Simulation summary

## MgGeN2 (R3m)
PBEsol+D3(BJ) results
bulk modulus: 138 GPa

## cubic CsGeCl3
DFT-PBE results
formation energy: -1.36 eV per atom

## alpha-quartz GeO2
MACE-MPA-0 (machine-learned potential) results
shear modulus (Hill average): 26.04 GPa
Young's modulus (Hill average): 64.52 GPa
elastic constant C11: 62.63 GPa
elastic constant C12: 23.07 GPa
elastic constant C13: 26.76 GPa
elastic constant C33: 102.8 GPa
measured: C11 = 64 GPa (single crystal, Brillouin scattering), C12 = 25.1 GPa (single crystal, Brillouin scattering), C13 = 32 GPa (single crystal, Brillouin scattering), C33 = 118 GPa (single crystal, Brillouin scattering); GeO2 (amorphous, vitreous): Young's modulus = 43.3 GPa (298 K); GeO2 (rutile, P42/mnm): shear modulus = 150.9 GPa (293 K, Hill average of single-crystal elastic constants, ultrasonic pulse)

## B3 TiC
WC results
bulk modulus: 174 GPa
measured: TiC (Fm-3m): bulk modulus = 240 GPa

## KLaZr2O6 (Pmma)
DFT-PBE results
longest distance from O to its first shell of neighbours: 2.391 Å

## CoNiGeSi (P2_1/m), -1.5% biaxial strain in the (001) plane
DFT-PBEsol results
lattice constant a: 5.113 Å
lattice constant b: 3.189 Å
lattice constant c: 5.944 Å
density: 7.481 g/cm³
mean distance to the nearest neighbour: 2.270 Å
shortest distance from Ge to its first shell of neighbours: 2.328 Å

## O'3-NaNiO2, -3.6% biaxial strain in the (001) plane
SevenNet-l3i5 (machine-learned potential) results
energy relative to the unstrained cell: 17.39 meV/atom
mean in-plane stress, positive in tension: -7.945 GPa

## In2SeS (Pm)
r2SCAN+D3(BJ) results
lattice constant a: 6.826 Å
lattice constant b: 3.945 Å
lattice constant c: 16.72 Å
density: 5.027 g/cm³
mean distance to the nearest neighbour: 2.555 Å
β of the conventional cell: 90.53 °